Crystal & Symmetry & Case & Theory & Remark & Result & experiment \\
\hline
Hg$_6$SSe$_2$Te$_3$ & P3m1 & - & DFT (LDA) & doubtful: it includes the strain energy of another functional's geometry & formation energy per atom -0.16 eV atom⁻¹ & - \\
AgCuS & P4/nmm & +3.6% equibiaxial strain in (100), other strain components zero & DFT-PBEsol & - & mean in-plane normal stress in the tension-positive convention 6.732 GPa & - \\
CdMnS2 & Cm & -1.6% uniaxial strain along [010] & DFT-PBEsol & - & distance from S to its farthest first-shell neighbor 2.519 Å; strain averaged over the two transverse directions 0.591 % & - \\
HfZr$_2$NbO$_8$ & Pmm2 & +3% uniaxial strain along [100] & DFT-PBEsol & - & computed bandgap energy 0.00 eV & - \\
C$_2$SiTa & R3m & - & DFT-PBEsol & - & product of resistivity and electron mean free path in the ab plane 16.17 10⁻¹⁶ Ω m²; ρλ along the c-axis 12.53 10⁻¹⁶ Ω m² & - \\
BiDyPd & F$\bar{4}$3m & - & SCAN & not the ground state & mean density of states in a window of roughly ±0.2 eV centred on E$_F$ 2.560 states/eV per atom; average electron speed at the Fermi level 0.557 10⁵ m/s; spin polarization ratio near the Fermi energy -93.04 %; maximum local spin moment 4.743 μB & - \\
Mo3ReS4Se4 & P3m1 & at 4 GPa & DFT (LDA) & - & magnetic moment 0.00 μ_B/atom & - \\
NiFe2 & Fm-3m & - & vdW-DF-C09 & - & lowest zone-centre optic mode frequency (negative when imaginary) 153.8 cm-1 & - \\
MnMo$_3$P$_4$ & P$\bar{6}$m2 & 5 GPa & DFT-r2SCAN & - & computed bandgap energy 0.00 eV & - \\
As$_3$GaIn$_2$ & I$\bar{4}$m2 & +3% (001) biaxial strain & PBE+D3 & - & strain energy 11.16 meV/atom; mean in-plane normal stress in the tension-positive convention 2.094 GPa & - \\
tetragonal perovskite O$_3$PbTi & - & uniaxial strain ε = +1.5% along [110] & DFT-PBE & - & strain averaged over the two transverse directions -0.796 % & - \\
ordered HgS$_{0.25}$Te$_{0.75}$ & Pmm2 & - & Stillinger-Weber (force field) & - & bulk modulus 47 GPa & - \\
ordered Ta$_{1.5}$Nb$_{0.5}$C & P2$_1$/m & - & MACE-MPA-0 (machine-learned potential) & - & polycrystalline shear wave velocity 3.049 km/s; Debye temperature from elastic wave velocities 422.4 K & - \\
GdScTe$_2$ & R$\bar{3}$m & uniaxial strain ε = +1.6% along [1$\bar{1}$00] & DFT-PBEsol & doubtful & mean density of states in a window of roughly ±0.2 eV centred on E$_F$ 1.028 states/eV per atom; spin polarization ratio near the Fermi energy -45.58 % & - \\
LiHgP & F-43m & +3% biaxial strain in the (111) plane & DFT-HSE06 & doubtful: the gap is so narrow that the bands may be crossed or inverted & computed lowest direct band-gap energy E$_{dir}$ 0.162 eV & - \\
BiOsP & Pmn2$_1$ & - & BLYP & doubtful & mean density of states in a window of roughly ±0.2 eV centred on E$_F$ 0.150 states/eV per atom & - \\
BiCo$_2$NaO$_6$ & P4mm & - & PBE+U & - & magnetic moment 0.00 μ_B/atom & - \\
CGaGeV & P3m1 & 3 GPa & DFT-PBEsol & doubtful & maximum local spin moment 0.763 μB & - \\
Li3N & P6/mmm & -1% biaxial strain in the (0001) plane & HSE06@PBE & - & computed lowest direct band-gap energy E$_{dir}$ 2.325 eV & - \\
Ge$_2$MgN$_4$Pb & Cm & 4 GPa & revTPSS & - & effective mass of electrons 0.56 m0 & - \\
Nb$_3$Sb & Pm$\bar{3}$n & -3.6% (001) biaxial strain & AM05 & doubtful & mean density of states in a window of roughly ±0.2 eV centred on E$_F$ 0.451 states/eV per atom & - \\
HfWO5 & I4mm & - & DFT-PBEsol & - & effective mass of electrons 0.44 m0 & - \\
NbO$_8$Zr$_3$ & R$\bar{3}$m & - & DFT-r2SCAN & doubtful: it includes the strain energy of another functional's geometry & formation energy per atom -3.41 eV atom⁻¹ & - \\
MoTa$_2$ & P$\bar{3}$m1 & - & DFT-PBE & - & cell volume per atom 17.4 Å³/atom & - \\
ordered YSc$_{0.5}$In$_{0.5}$N$_2$ & R3m & -4.5% (0001) biaxial strain & DFT-PBE & - & ε$_⊥$ (normal to the (0001) plane) 2.370 % & - \\
BaSn$_2$Zn$_2$ & P4/nmm & +1% (001) biaxial strain & DFT-PBEsol & - & cell volume per atom 25.1 Å³/atom & unstrained BaSn2Zn2 (P4/nmm): volume = 24.92 Å³/atom (diffraction) \\
ordered Hg$_{0.5}$Zn$_{0.5}$S & P6$_3$mc & shear strain of +2.25% between the [1$\bar{1}$00] and [0001] directions & HSE06@PBE & - & computed lowest direct band-gap energy E$_{dir}$ 1.404 eV & - \\
GeO$_5$SrTi & P2$_1$/c & +2.4% (001) biaxial strain & rigid-ion Morse (force field) & doubtful & cell volume per atom 13.5 Å³/atom & unstrained GeO5SrTi (P21/c): volume = 12.75 Å³/atom (diffraction) \\
CoNiPd$_2$ & Cm & - & EAM (force field) & - & lowest zone-centre optic mode frequency (negative when imaginary) 94.87 cm-1 & - \\
GaInSe$_3$ & C2/m & - & DFT-PBEsol & - & cell volume per atom 24.4 Å³/atom & - \\
BiK$_2$O$_6$Ta & P4/mmm & - & PET-MAD-S 1.6 (machine-learned potential) & - & bulk modulus 144 GPa & - \\
Cr$_2$MnO$_4$ & I4$_1$md & - & DFT-PBEsol & - & unit-cell edge length a 5.945 Å; c 8.188 Å; mass density 5.117 g/cm3; mean distance to the closest neighbouring atom 1.981 Å; shortest bond length from Cr to its first coordination sphere 1.980 Å; distance from Cr to its farthest first-shell neighbor 1.995 Å & Cr2MnO4 (spinel, Fd-3m): density = 4.97 g/cm³ \\